Au3SF2 [Immm], under uniaxial strain of +0.8% in the [100] direction
functional: r2SCAN+D3(BJ)
computed VBM–CBM gap: 0.00 eV

CaEu2La3Zn3In3 [Imm2]
functional: PBEsol
average distance between Eu and its 8 nearest neighbours: 3.305 Å

Nb7W [I4/mmm]
functional: HSEsol
DOS within ~0.2 eV of EF: 1.003 states/eV per atom

Cr4Ru [I4/m], (001) biaxial strain, ε = -2%
functional: HSE06
remark: without LO-TO splitting
highest phonon wavenumber at q = 0 (without LO–TO splitting): 358 cm⁻¹

HfNb3P2 [I4mm]
functional: r2SCAN+SOC
cell volume per atom: 16.4 A^3/atom

Au [R-3m]
functional: EAM (force field)
cell volume per atom: 16.8 A^3/atom
observed: Au (Fm-3m): volume = 16.96 Å³/atom (diffraction)

Cu3Al5 [Amm2]
functional: r2SCAN+SOC
DOS within ~0.2 eV of EF: 0.306 states/eV per atom

LaSc3GaN5 [R3m]
functional: PBEsol
arithmetic mean of the Voigt and Reuss shear moduli: 78.78 GPa
polycrystalline Young's modulus (Hill): 206.9 GPa
c11: 303.0 GPa
c12: 128.6 GPa
c13: 104.0 GPa
c33: 383.9 GPa

ordered Sr1.5Ca1.5Ga2As4 [C2]
functional: HSE06
ρ_calc: 4.507 g cm⁻³
mean NN distance: 2.649 Å
length of lattice vector a: 13.28 Å
lattice parameter b: 10.36 Å
lattice constant c: 6.756 Å
β (conventional cell): 90.82 °

Zn2CuAl3 [P-3m1]
functional: MACE-MPA-0 (machine-learned potential)
wavenumber of the lowest-lying optical phonon at the Brillouin zone centre (negative if imaginary): 30.93 cm⁻¹

BeZn3Te4 [I-42m]
functional: PET-OMat-S+D3(BJ) (machine-learned potential)
ΔHf: -0.37 eV/atom

PbSTe [P6_3mc], constrained to the SnSTe lattice
functional: HSE06
DOS within ~0.2 eV of EF: 0.755 states/eV per atom

BSbO4 [F-43m]
functional: r²SCAN
ΔHf: -1.51 eV/atom

CaF2-type cobalt disilicide, (110) biaxial strain, ε = +3%
functional: HSE06
computed VBM–CBM gap: 0.00 eV

NaCd2InSe2S2 [Fmm2]
functional: r²SCAN
static εr: 8.5

MoPtGe [P2_1/m]
functional: PET-OMat-S (machine-learned potential)
wavenumber of the lowest-lying optical phonon at the Brillouin zone centre (negative if imaginary): 80.77 cm⁻¹